{"compound": "scheelite-type BaMoO4", "space_group": "I41/a", "measured": "optical gap 4.43 eV (at an unstated temperature, by optical absorption, on a single crystal)", "method": "DFT-HSE06", "calculated E_g [eV]": 5.71}
{"compound": "YScInN3", "space_group": "P3m1", "system": "-1.5% biaxial strain in the (10-10) plane", "method": "DFT-PBEsol", "calculated E_g [eV]": 1.06}
{"compound": "Ba2InO3F", "space_group": "P4/nmm", "measured": "band gap 4.28 eV (powder, diffuse reflectance)", "method": "DFT (LDA)", "calculated E_g [eV]": 2.11}
{"compound": "Mn2RhB2", "space_group": "Cmmm", "method": "HSE12s", "calculated E_g [eV]": 0.00}
{"compound": "Hf2CSb", "space_group": "R-3m", "system": "on the lattice of Ti2CSb", "method": "DFT-HSE06", "calculated E_g [eV]": 0.00}
{"compound": "trirutile ZnTa2O6", "measured": "ZnTa2O6 (Pbcn): band gap 4.36 eV", "method": "DFT-HSE06", "calculated E_g [eV]": 4.50}
{"compound": "Ba2Cd4P2SbAs", "space_group": "I4mm", "method": "DD-PBE0", "calculated E_g [eV]": 0.64}
{"compound": "Y2NiCu", "space_group": "Amm2", "method": "DFT-HSE06", "calculated E_g [eV]": 0.00}
{"compound": "Ac2AlInTe4", "space_group": "Pm", "method": "DD-RSH-CAM", "calculated E_g [eV]": 1.62}
{"compound": "stannite-type Cu2ZnGeS4", "measured": "band gap 2.25 eV (stannite, 300 K, direct)", "method": "DFT-PBEsol", "calculated E_g [eV]": 0.40}
{"compound": "Ge2SeS2", "space_group": "Cc", "method": "DD-RSH-CAM", "calculated E_g [eV]": 2.55}
{"compound": "BaIrNiAu", "space_group": "R3m", "method": "PBEsol+DMFT", "calculated E_g [eV]": 0.00}
{"compound": "Sr4Pd4SbAs3", "space_group": "Imm2", "method": "DFT-r2SCAN", "calculated E_g [eV]": 0.00}
{"compound": "CuAgSn", "space_group": "P4/nmm", "system": "at the lattice parameters of CuInSn", "method": "WC", "calculated E_g [eV]": 0.00}
{"compound": "Sc2TiN", "space_group": "Immm", "method": "HSE03", "calculated E_g [eV]": 0.00}
{"compound": "TiIr2Ga", "space_group": "I4/mmm", "method": "vdW-DF", "calculated E_g [eV]": 0.00}